r2SCAN+U run on orthorhombic magnesium iron oxide (MgFe2O3) (Cmcm) finished: net magnetic moment = 0.00 μB per atom
r2SCAN run on orthorhombic thallium gallium chloride (Tl2GaCl9) (C222_1) finished: net magnetic moment = 0.00 μB per atom
HSE06 run on hexagonal Sr4AgAsSeS2 (P6_3/mmc) finished: net magnetic moment = 0.00 μB per atom
r2SCAN+rVV10 run on Na2TiS3 (C2/m) finished: net magnetic moment = 0.00 μB per atom
r2SCAN run on monoclinic lithium silver titanium oxide (LiAg3Ti2O6) (C2/m) finished: net magnetic moment = 0.00 μB per atom
r2SCAN run on hexagonal erbium silicide (Er3Si5) (P-62m) (remark: 4f moments left out) finished: net magnetic moment = 0.00 μB per atom
r2SCAN run on monoclinic silver gallium oxide (Ag5Ga6O12) (P2_1/m) finished: net magnetic moment = 0.00 μB per atom
PBEsol run on trigonal hafnium thallium gallium boride (Hf3Tl2GaB3) (P321) finished: net magnetic moment = 0.00 μB per atom
r2SCAN+rVV10 run on HfTe8Cl6 (P-1) finished: net magnetic moment = 0.00 μB per atom
r2SCAN run on orthorhombic Zr4Ge3As4Te (Pmm2) finished: net magnetic moment = 0.00 μB per atom
r2SCAN+rVV10 run on Cs3C14 (P-3m1) finished: net magnetic moment = 0.00 μB per atom
r2SCAN+rVV10 run on monoclinic Ta7Se2S (C2/m) finished: net magnetic moment = 0.00 μB per atom
r2SCAN run on tetragonal magnesium zinc oxide (Mg2ZnO3) (I4/mmm) finished: net magnetic moment = 0.00 μB per atom
r2SCAN run on monoclinic scandium nickel silicide (Sc2NiSi2) (C2/m) finished: net magnetic moment = 0.13 μB per atom
r2SCANh run on Y4Ta12O35S (Cm) finished: net magnetic moment = 0.00 μB per atom
r2SCAN+rVV10 run on LiCdGaO3 (R-3m) finished: net magnetic moment = 0.00 μB per atom
r2SCAN+rVV10 run on rhombohedral Tl2SrSb4O12 (R-3) finished: net magnetic moment = 0.00 μB per atom
r2SCAN run on cubic yttrium bismuth sulfide (Y3BiS6) (Ia-3) finished: net magnetic moment = 0.00 μB per atom
revTPSS run on trigonal Pd3Au3Zn2Ga2Al2 (P-3m1) finished: net magnetic moment = 0.00 μB per atom
r2SCAN0 run on vaterite lutetium borate (C2/c) finished: net magnetic moment = 0.00 μB per atom
r2SCAN run on tetragonal lithium magnesium telluride (Li6MgTe4) (P-4m2) finished: net magnetic moment = 0.00 μB per atom
r2SCAN run on trigonal silver titanium sulfide (AgTi3S6) (P-31m) finished: net magnetic moment = 0.00 μB per atom
r2SCAN+rVV10 run on zinc-blende BeS (F-43m) finished: net magnetic moment = 0.00 μB per atom
r2SCAN run on HfZr3N4 (Pm-3m) finished: net magnetic moment = 0.00 μB per atom
r2SCAN run on tetragonal iridium platinum phosphide (Ir3PtP2) (I4_1md) finished: net magnetic moment = 0.00 μB per atom
r2SCAN run on tetragonal CeSi (cerium monosilicide) (I4_1/amd) finished: net magnetic moment = 0.00 μB per atom [expt.: CeSi (orthorhombic FeB-type, Pnma): saturation moment per atom 0.875 μB (single crystal)]
r2SCAN run on CrB2 (Pbam) finished: net magnetic moment = 0.00 μB per atom
HSE06 run on hexagonal Ba5CuO(PO4)3 (P6_3/m) finished: net magnetic moment = 0.00 μB per atom
HSE06 run on 2H-zinc sulphide finished: net magnetic moment = 0.00 μB per atom
HSE06 run on monoclinic magnesium titanium vanadium oxide (MgTiV2O8) (C2/m) finished: net magnetic moment = 0.00 μB per atom
r2SCAN+rVV10 run on monoclinic barium lead zirconium sulfide (BaPbZr2S6) (P2_1/m) finished: net magnetic moment = 0.00 μB per atom
r2SCAN run on trigonal tantalum molybdenum nitride (TaMo2N4) (P-3m1) finished: net magnetic moment = 0.00 μB per atom